First-principles data

## defect chalcopyrite HgGa2Se4 (space group I-4)
r2SCAN results
incompressibility: 38 GPa
measured: bulk modulus 39 GPa (powder, high-pressure XRD to 13.2 GPa in methanol-ethanol)

## Cr$_{2}$F$_{5}$ (space group No. 15)
r2SCAN results
incompressibility: 48 GPa

## Zr$_{2}$B (space group No. 166)
r2SCAN results
incompressibility: 125 GPa

## SrPb$_{3}$S$_{4}$ (space group No. 166)
r2SCAN results
incompressibility: 57 GPa